Computed values

| compound | symmetry | case | functional | remark | result | experiment |
|---|---|---|---|---|---|---|
| Zr3NbN3 | Cmcm | (110) surface, 12.6 Å film | r2SCAN | - | density of states within about 0.2 eV of the Fermi energy 0.658 states/eV per atom | - |
| Bi$_{2}$Ge$_{3}$O$_{9}$ | P6$_{3}$/m | In dopant on a Ge site (InGe), 1 out of 6 | MACE-MPA-0+D3(BJ) (machine-learned potential) | - | ΔE$_{sub}$ 2.12 eV | - |
| SrPt$_{4}$B | P6/mmm | neutral Pt vacancy (VPt) (13-fold site), 36 atoms per supercell | r2SCAN+SOC | - | density of states within about 0.4 eV of the Fermi energy 0.460 states/eV per atom | - |
| RuPd5GeSi2 | Amm2 | (110) surface, 3.5 Å film | r2SCAN | - | average nearest-neighbor distance 2.356 angstrom; extent of the slab's atomic coordinates along the surface normal 2.693 angstrom; min. internuclear distance 2.254 angstrom | - |
| InSb2S4Cl | C2/m | - | SOGGA11 | doubtful: it includes the strain energy of another functional's geometry | heat of formation -0.28 eV per atom | - |
| discandium carbide | P-3m1 | Pb dopant on a Sc site (PbSc), 1 out of 18 | LDA | doubtful: it includes the strain energy of another functional's geometry | ΔE$_{sub}$ 1.55 eV | - |
| YPd4Au3 | Pmma | Ag substituting for Pd (site 1 of 2), 1 in 16 | r2SCAN | - | density of states within about 0.4 eV of the Fermi energy 0.304 states/eV per atom | - |
| PoHgSe$_{2}$ | C2/m | 2D sheet, 3-layer-thick film | revTPSS | - | VBM depth below vacuum 4.91 eV | - |
| Ni$_{4}$Al | Imma | (001) face, 11.9 Å thick | optPBE-vdW | - | net spin moment 0.17 Bohr magnetons per atom | - |
| copper germanium sulfide | Cmc2$_{1}$ | - | r2SCAN+rVV10 | - | computed VBM–CBM gap 0.73 eV | Cu2GeS3 (Cc): band gap 1.59 eV (exciton photoluminescence) |
| magnesium ditelluride | Pnnm | - | HISS+SOC | - | computed lowest direct bandgap 1.782 eV | - |
| Nb2O2F3 | C2/c | Cl substituting for O, 1 in 8 | r2SCAN | - | density of states within about 0.4 eV of the Fermi energy 0.304 states/eV per atom | - |
| BaRhPd$_{2}$Ga$_{4}$ | R-3m | neutral Ga vacancy (VGa) (13-fold site), 32 atoms per supercell | HSE06 | - | density of states within about 0.4 eV of the Fermi energy 0.356 states/eV per atom | - |
| CaPdBi | F-43m | (110) surface, 4.7 Å film | PBEsol | - | surface energy per unit area 0.74 J m-2 | - |
| Na4RuH6 | R-3c | Mn substituting for Ru, 1 in 4 | PBEsol | - | M$_{tot}$ per cell 1 μB; maximum local spin moment 0.892 μB | - |
| SnPtO$_{4}$ | Cmmm | (100) face, 6.5 Å thick | HSEsol | - | computed VBM–CBM gap 1.70 eV | - |